DFT results

compound  space group  experiment  method  volume [Å³ per atom]
Tl2AlF5  Cmcm  volume = 19.32 Å³/atom (diffraction)  PBE  19
orthorhombic Na₂CuSb  #63  -  HSEsol  24
monoclinic Rb₄BeP₂  #12  -  r2SCAN+rVV10  32
tetragonal LiCuO  #123  LiCuO (I4/mmm): volume = 11.50 Å³/atom (diffraction)  r2SCAN+rVV10  10
rhombohedral Bi₂Ge₇Te₁₀  #160  -  r2SCAN+rVV10  29
monoclinic Ni₃O₂(OH)₄  #12  -  r2SCAN  8
orthorhombic TlAuS  #62  -  r2SCAN+rVV10  25
orthorhombic K₂RhS₂  #71  -  r2SCAN  24
monoclinic Fe₂GaGe₂  #12  -  r2SCAN  15
tetragonal LiMn₂F₆  #136  -  r2SCAN  11
triclinic C₂H₃N₂Br₂  #2  -  r2SCAN+D4  15
orthorhombic MnFeAlO₄  #74  -  r2SCAN+U  10